Computed values

r2SCAN gives Mg3CuO4 (R-3m) an enthalpy of formation of -2.4 eV per atom.

rSCAN gives Zr4IrRh3As4 (P-43m) (remark: doubtful: it includes the strain energy of another functional's geometry) an enthalpy of formation of -1.1 eV per atom.

LAK gives Ba4SbTe2I (I4/mmm) an enthalpy of formation of -1.8 eV per atom.

r2SCAN+D3(BJ) gives BiTe (P63/mmc) (remark: doubtful: it includes the strain energy of another functional's geometry) an enthalpy of formation of 0.0 eV per atom. Measurements on BiTe (P-3m1) find a formation enthalpy of -34 kJ/mol, or -0.1762 eV/atom (298 K, EMF of concentration cells).